Computed values

We ran r²SCAN+rVV10 on ordered CaSe₀.₅S₀.₅ (#194) and found that its calculated band-gap energy is 2.48 eV.

Experiment gives LaWN3 (R3c) a smallest direct gap of 2.2 eV (powder) and a band gap of 1.2 eV (powder). When LaWN3 (Pna21) is calculated with HSE06, the calculated minimum direct energy gap is 1.51 eV, the calculated band gap with SOC is 1.51 eV, the density is 9.45 g/cm3 and the formation energy ΔE_cp relative to the most competing phases is 6 meV per atom.

We ran r²SCAN+rVV10 on AsCdSeY (#156) and found that its density is 5.59 g/cm3 and its atomisation energy per atom is 4.13 eV per atom.

We ran HSE06 on AsIrTe (#198) and found that its calculated minimum direct energy gap is 2.00 eV.

We ran RPBE on C₃OZr₄(100) (#221) (slab: large) and found that its E_ad of H using RPBE is 0.01 eV.

When As₂SSc₅(011) (#62) is calculated with r2SCAN, the specific surface energy is 1.00 J m⁻².

When Cs2BaSrH6 (P21/c) is calculated with r2SCAN, the net spin moment is 0.00 Bohr magnetons per atom.

When Ni2As2O7 (P-3) is calculated with r²SCAN+rVV10, the formation energy from the elements is -1.22 eV per atom.

We ran r2SCAN on CN₄Sc₂Ti₃ (#63) and found that its density is 4.85 g/cm3, its formation energy ΔE_cp relative to the most competing phases is 39 meV per atom, its atomisation energy per atom is 6.72 eV per atom and its D(E_F) is 0.23 per eV per atom.

We ran r2SCAN on Pa₃Pt(001) (#62) and found that its workfunction is 3.47 eV.

When Ca₁₁F₇₂LaPd₁₁Y (#1) is calculated with a learned potential, on a structure that the potential relaxed and DFT didn't, the mean atomic volume of the structure optimised with a machine-learned potential and not with DFT is 13.89 Å3/atom, the MLIP formation energy (MLIP-relaxed structure, no DFT relaxation) is -2.540 eV per atom and the energy relative to competing phases from a machine-learning potential, on a geometry optimized with the potential but not with DFT is 30 meV per atom.

We ran r2SCAN on Gd3Bi5O12 (I-43m) (remark: the magnetic order is undecided) and found that its site magnetic moment (max.) is 6.86 μ_B, its magnetization is 0.24 T and its FM stabilisation energy against the most favourable competing order is -1 meV per magnetic atom.

When F₂H₆Li₃O₆Sb(011̄2) (#166) is calculated with r²SCAN+rVV10, the specific surface energy is 0.50 J m⁻².

When Cr₃Ir₂KS₈ (#12) is calculated with HSE06, the calculated band-gap energy is 1.62 eV.

When PdRaSi (#14) is calculated with r2SCAN, the compression modulus is 46 GPa.

We ran r2SCAN on the (001) surface of Mg9In14GeS32 (P1) and found that its specific surface energy is 0.42 J m⁻².

We ran band alignment in G0W0 (on r²SCAN's bands) on As₂GeO₇(100) (#14) (atoms: as cut) and found that its quasiparticle ionisation energy (IE) from G_0W_0 is 10.58 eV and its EA (G0W0) is 4.58 eV.

We ran r²SCAN+rVV10, at 300 K with vibrations on Cs4In3AlSi2P8 (P21212) and found that its phonon-corrected volume V at 300 K from the r2SCAN meta-GGA is 28.15 Å3/atom.

We ran HSE06 on Ag4Zn4Pt3O12 (R3m) and found that its calculated band-gap energy is 2.08 eV.

When C₂Ca-III is calculated with DD-RSH-CAM, the calculated DD-RSH-CAM minimum direct gap minus fundamental gap is 0.83 eV.

We ran r²SCAN+U on MnNiO₃ (#12) and found that its formation energy from the elements is -1.57 eV per atom.

We ran r2SCAN on pyrochlore Lu₂Mn₂O₇ and found that its formation energy from the elements is -2.93 eV per atom.

When Lu₂O₁₂Si₃Sr₃ (#230) (site: Sr) is calculated with an estimate of Ce³⁺'s light (PBEsol ΔSCF and a learned potential's force constants), the estimated Stokes shift of the Ce³⁺ emission is 0.26 eV and the est. emission FWHM per band (Ce³⁺ doublet, 300 K) is 216 meV.

When Al₂BeCoTi₂ (#63) is calculated with r2SCAN, the site magnetic moment (max.) is 0.69 μ_B, the magnetization is 0.27 T, the absolute spin polarisation at the Fermi level is 38 % and the FM stabilisation energy against the most favourable competing order is 10 meV per magnetic atom.

We ran r2SCAN on Ru2MnSb (Fm-3m) and found that its cell volume per atom is 15.0 Å3/atom.

When Mo3Pd25In4 (P4mm) is calculated with r2SCAN, the site magnetic moment (max.) is 0.94 μ_B, the magnetization is 0.00 T, the absolute spin polarisation at the Fermi level is 0.00 % and the FM stabilisation energy against the most favourable competing order is -8 meV per magnetic atom.

We ran r2SCAN on C₃UZr₂ (#164) and found that its net spin moment is 0.00 Bohr magnetons per atom.

We ran r²SCAN+rVV10 on the (110) surface of In2S3 (I41/amd) and found that its specific surface energy is 0.51 J m⁻².

When InIr₂LaN (#63) is calculated with r2SCAN, the net spin moment is 0.00 Bohr magnetons per atom.

We ran r2SCAN on a neutral Ag vacancy (VAg) in Ag₂As₃Sr₃ (#63) (Ag-rich conditions) and found that its defect formation enthalpy ΔH_f is 1.02 eV.

When Co₁₆Ga₇Hf₆ (#225) is calculated with r2SCAN, the density is 10.70 g/cm3, the formation energy ΔE_cp relative to the most competing phases is 74 meV per atom, the atomisation energy per atom is 4.93 eV per atom and the D(E_F) is 0.68 per eV per atom.

We ran r2SCAN on a neutral O vacancy (VO) in BiNa₁₂Nb₃O₁₆ (#160) (O-rich conditions) and found that its defect formation enthalpy ΔH_f is 2.41 eV.